DFT results

Mg3Al2N4 [C2/c] was studied in PBE, where its min. Al–1NN distance equals 1.878 Å and its maximum distance from Al to its first-shell neighbors equals 1.946 Å.
Within PBEsol, monoclinic Al4Cu3LiO8 [C2, no. 5] (-1.5% biaxial strain in the (010) plane) is found to have an electron effective mass of 0.63 mₑ.
monoclinic GeSi2 [C2/m, no. 12] (-1.5% biaxial strain in the (001) plane) was studied in PBEsol, where its maximum distance from Ge to its first-shell neighbors equals 2.408 Å and its lattice strain Δd/d0 of the (001) planes equals 0.712 %.
PdSiC [F-43m] was studied in TPSS, where its density of states N(E) averaged over approximately EF ± 0.2 eV equals 0.483 states/eV per atom and its average Fermi velocity equals 5.183 10⁵ m/s.
Within PET-OMat-S (machine-learned potential), monoclinic CrMoB8 [C2/m, no. 12] is found to have a bulk modulus B of 256 GPa.
tetragonal In5P3Bi2 [I-4m2, no. 119] was studied in HSE06, where its calculated Eg equals 0.0 eV.
orthorhombic HfGeSi2O8 [Pmmm, no. 47] (+3.6% uniaxial strain along [100], other dimensions held) was studied in HSE06@PBE, where its calculated Eg equals 3.2 eV.
hexagonal AgCo [P-6m2, no. 187] was studied in EAM (force field), where its average volume per atom equals 14 Å^3/atom.
In3GaTeSe3 [Pm] was studied in PET-MAD-S 1.6+D3(BJ) (machine-learned potential), where its average volume per atom equals 29 Å^3/atom.
Sc3In2N5 [C2/m] (+0.5% uniaxial strain along [001]) was studied in PBEsol, where its average volume per atom equals 12 Å^3/atom.
Ta2O5 [Cmmm] (+2% biaxial strain in the (100) plane, other dimensions held) was studied in GLLB-SC (remark: doubtful), where its hole effective mass (harmonic mean over directions) equals 2.475 mₑ.
Within LDA, Te-I (-1.5% biaxial strain in the (10-10) plane, other dimensions held) (remark: without LO-TO splitting) is found to have a highest Γ-point phonon frequency of 128 cm-1. Experiment gives unstrained Te (trigonal, P3121) a highest zone-centre phonon of 140 cm⁻¹ (300 K, Raman scattering).
Within PBEsol, tetragonal RuSrO3 [I4/mcm, no. 140] (+1% biaxial strain in the (001) plane, other dimensions held) is found to have an average nearest-neighbor distance ⟨dNN⟩ of 2.095 Å, a min. O–1NN distance of 1.976 Å and a maximum distance from O to its first-shell neighbors of 1.989 Å.
A free-standing 2D crystal of ordered In0.75Ga0.25Se (+1.2% uniaxial strain in its plane, at right angles to a shortest lattice vector) was studied in HSE06@PBE (remark: doubtful), where its ionization potential (IP) equals 6.4 eV.
monoclinic PtTaSe4 [C2/c, no. 15] (-0.75% uniaxial strain along [010]) was studied in optB88-vdW (remark: doubtful), where its density of states N(E) averaged over approximately EF ± 0.4 eV equals 0.503 states/eV per atom.
Within PBE, trigonal ordered Mg0.5Cd0.5S [P3m1, no. 156] (remark: without LO-TO splitting) is found to have a highest Γ-point phonon frequency of 316 cm-1.
orthorhombic ordered HfS1.5Te0.5 [Ima2, no. 46] was studied in HSE06, where its calculated Eg equals 0.4 eV.
Within LDA, orthorhombic Al2Cu3Ag3 [Pmm2, no. 25] is found to have a formation energy per atom of -0.1 eV per atom.
Within AM05, TiO2 [P42/nmc] is found to have an average volume per atom of 10 Å^3/atom. Measurements on TiO2 (P42/mnm) find a volume of 10.38 Å³/atom (diffraction).
A free-standing 2D crystal of SnZnS2 was studied in PBE, where its calculated smallest valence-to-conduction band gap at the same k-point equals 1.881 eV.
GaAl2Sb2As [P3m1] (+3% biaxial strain in the (10-10) plane) was studied in PBEsol+D3(BJ), where its E_strain equals 17.02 meV atom⁻¹ and its average in-plane stress (tensile positive) equals 3.240 GPa.
Within PBE, tetragonal HgHf2 [I4/mmm, no. 139] is found to have a density of states N(E) averaged over approximately EF ± 0.2 eV of 0.787 states/eV per atom and an average Fermi velocity of 3.602 10⁵ m/s.
Within PBEsol, monoclinic ordered Ge0.25Si0.75O2 [C2/m, no. 12] (+2% biaxial strain in the (100) plane) is found to have a maximum distance from O to its first-shell neighbors of 1.906 Å and a lattice strain Δd/d0 of the (100) planes of -1.817 %.
AgCu3In2 [Amm2] (+2.4% biaxial strain in the (001) plane) was studied in MACE-MPA-0 (machine-learned potential), where its average volume per atom equals 17 Å^3/atom.